Calculated properties

Formula, Space group, Case, Functional, Remark, Magnetic moment [Bohr magnetons per atom], lab value
monoclinic CoNi2Sn4 (110), C2/m, 3.8 Å film, r²SCAN+rVV10, doubtful, 0.3, -
orthorhombic Co6PdPt3Ni6, Fmm2, -, DFT (PBEsol), -, 1.0, -
tetragonal FeCo3Ga2 (101), P4/mmm, 10.8 Å film, vdW-DF-cx, -, 0.9, -
cubic LaFeF6 (001), Fm-3m, 12.8 Å film, HSE06 hybrid DFT, -, 0.6, -
monoclinic wolframite-type CuWO4 (001), P2/c, 5.0 Å film, HSE06 hybrid DFT, not the ground state, 0.2, -
tetragonal Pu2Pt2In, P4/mbm, -, HSE03, not the ground state, 2.1, -
tetragonal CoPt (001), P4/nmm, 7.2 Å film, MS1, doubtful, 1.1, -
tetragonal CrNi5 (101), P4/mmm, 9.5 Å film, DFT (PBEsol), "doubtful: the cells may be in different spin or electronic states, so their differences needn't come from the stated change", 0.4, -
hexagonal Zr2Fe3Si (10-10), P63/mmc, 8.5 Å film, HISS, -, 1.1, -
MnCoPtGa, -, "(110) film, about 8 Å thick, with Fe for the outermost Co", HSE06 hybrid DFT, -, 1.6, -
NiAgCu4, P-3m1, "(10-10) surface, 4.5 Å film", DFT (PBEsol), -, 0.1, -
perovskite RbUO3, -, -, mTASK, -, 0.2, -
tetragonal Mn2AlSi, P4/mmm, -, HISS, -, 1.5, -
Ir4Al, -, "(100) film, about 9 Å thick ({310} on the underlying cubic axes), with Co for the outermost Ir", r2SCAN meta-GGA, -, 0.3, -
cubic V4GaSe8, -, -, DFT (PBEsol), -, 0.4, "V4GaSe8 (rhombohedral distorted lacunar spinel, R3m): saturation moment per atom = 0.06538 μB (1.8 K, SQUID magnetometry)"
Mn3Fe8Si5, Pm-3m, -, TM, -, 0.6, -